Computed values

formula & symmetry & system & method & result & measured \\
\hline
MgBe$_{2}$P$_{2}$ & #164 & keeping the MgBe$_{2}$As$_{2}$ lattice & PET-OMat-S (machine-learned potential) & lowest optical-branch frequency at the BZ center (negative for an imaginary mode) 130.3 cm⁻¹ & - \\
HgZn2S3 & R3m & - & DFT-PBEsol & calculated band gap E$_{g}$ 0.67 eV & - \\
TiNbGe$_{2}$Si$_{2}$ & #5 & - & MACE-MPA-0 (machine-learned potential) & bulk modulus K 173 GPa & - \\
ordered Mg$_{0.5}$Zn$_{0.5}$S & #122 & at 3 gigapascals & DFT (r2SCAN) & mean atomic volume 20.3 Å³/atom & - \\
Ag$_{2}$HgGeTe$_{4}$ & #82 & - & SG4 & lowest optical-branch frequency at the BZ center (negative for an imaginary mode) 18.96 cm⁻¹ & - \\
GaAl$_{2}$P$_{2}$As & #156 & at 2 gigapascals & GW (G0W0@HSE06) & calculated minimum direct band gap 3.025 eV & - \\
Sn$_{3}$N$_{4}$ & #166 & - & WC & mean atomic volume 13.3 Å³/atom & - \\
TaWMoRu & #216 & - & DFT-PBEsol & bulk modulus K 289 GPa & - \\
YScGe & P4/nmm & - & PET-OMat-S (machine-learned potential) & mean atomic volume 23.4 Å³/atom & - \\
MgZn3Te4 & P-43m & - & DFT-PBEsol & highest Gamma-point phonon wavenumber of the calculated cell 276.1 cm⁻¹ & - \\
CdHg2ZnTeS3 & Amm2 & +2.25% shear strain between [010] and [001] & DFT (LDA) & strain energy E$_{s}$ 1.159 meV atom⁻¹; shearing stress (τ) 0.654 GPa & - \\
BaSr$_{2}$MgO & #123 & - & DFT (r2SCAN) & density of states N(E) averaged over approximately E$_{F}$ ± 0.2 eV 0.599 states/eV per atom & - \\
Ba$_{2}$HfTaO$_{6}$ & #225 & - & DFT (r2SCAN) & Poisson's ratio (Voigt–Reuss–Hill average) 0.274; longitudinal wave velocity of the polycrystalline aggregate 6.072 km s⁻¹; polycrystalline transverse sound velocity 3.389 km s⁻¹; θ$_{D}$^el 465.2 K & - \\
Au$_{3}$Cu$_{5}$ & #65 & at 12 gigapascals & PBEsol+D3 & density of states N(E) averaged over approximately E$_{F}$ ± 0.2 eV 0.260 states/eV per atom & - \\
m-LaNbO$_{4}$ & - & +1.6% strain along [001], no Poisson relaxation & DFT (r2SCAN) & total (electronic + ionic) dielectric constant 22.4 & unstrained LaNbO4 (C2/c): static permittivity = 19.3 (powder, microwave dielectric measurement) \\
ZnTlAlSe$_{3}$Te & #1 & -1.5% biaxial strain parallel to (001), zero out-of-plane strain & DFT (r2SCAN) & lowest optical-branch frequency at the BZ center (negative for an imaginary mode) 55.58 cm⁻¹ & - \\